Benchmark for rutile NiF2

### Lattice constant c
| source | value | notes |
|---|---|---|
| HSE06 | 3.083 Å | calculated |
| r2SCAN+U | 3.072 Å | calculated |
| r2SCAN-L | 3.089 Å | calculated |
| PBE0 | 3.081 Å | calculated |
| r2SCAN+D3 | 3.057 Å | calculated |
| GGA-PBE | 3.095 Å | calculated |
| B3LYP | 3.103 Å | calculated |
| GGA-PBEsol | 3.041 Å | calculated |
| vdW-DF3-opt2 | 3.078 Å | calculated |
| r²SCAN | 3.063 Å | calculated |
| rev-vdW-DF2 | 3.084 Å | calculated |
| MS2 | 3.066 Å | calculated |
| rVV10 | 3.112 Å | calculated |
| LDA | 2.991 Å | calculated |
| lab | 3.083 Å | rutile |
| lab | 3.08 Å | rutile |
| lab | 3.084 Å | tetragonal |
| lab | 3.084 Å | diffraction |

### Shear modulus
| source | value | notes |
|---|---|---|
| PET-OMat-S (machine-learned potential) | 45.59 GPa | calculated |
| rVV10 | 35.9 GPa | calculated |
| r2SCAN+D3 | 40.1 GPa | calculated |
| vdW-DF-cx | 37.5 GPa | calculated |
| MACE-MPA-0 (machine-learned potential) | 33.2 GPa | calculated |
| LDA | 41.2 GPa | calculated |
| HSE06 | 46.5 GPa | calculated |
| r²SCAN | 42.8 GPa | calculated |
| BLYP | 40.6 GPa | calculated |
| B3LYP | 45.7 GPa | calculated |
| GGA-PBEsol | 41.45 GPa | calculated |
| PBE+U | 41.5 GPa | calculated |
| PBE0 | 46.6 GPa | calculated |
| GGA-PBE | 40.5 GPa | calculated |
| lab | 45.9 GPa | - |
| lab | 45.2 GPa | single crystal, Voigt-Reuss-Hill average of measured single-crystal constants |

### Transverse speed of sound
| source | value | notes |
|---|---|---|
| LDA | 2.81 km/s | calculated |
| PBE+U | 3.03 km/s | calculated |
| SevenNet-l3i5 (machine-learned potential) | 2.932 km/s | calculated |
| GGA-PBE | 2.95 km/s | calculated |
| r2SCAN+rVV10 | 2.61 km/s | calculated |
| r²SCAN | 2.967 km/s | calculated |
| PET-OMat-S (machine-learned potential) | 3.131 km/s | calculated |
| GGA-PBEsol | 2.901 km/s | calculated |
| vdW-DF3-opt2 | 2.75 km/s | calculated |
| AM05 | 2.96 km/s | calculated |
| rev-vdW-DF2 | 2.81 km/s | calculated |
| RPBE | 2.96 km/s | calculated |
| rVV10 | 2.77 km/s | calculated |
| vdW-DF2 | 2.92 km/s | calculated |
| lab | 3.088 km/s | rutile, 300 K, isotropic Hill average from single-crystal elastic constants, ultrasonic pulse |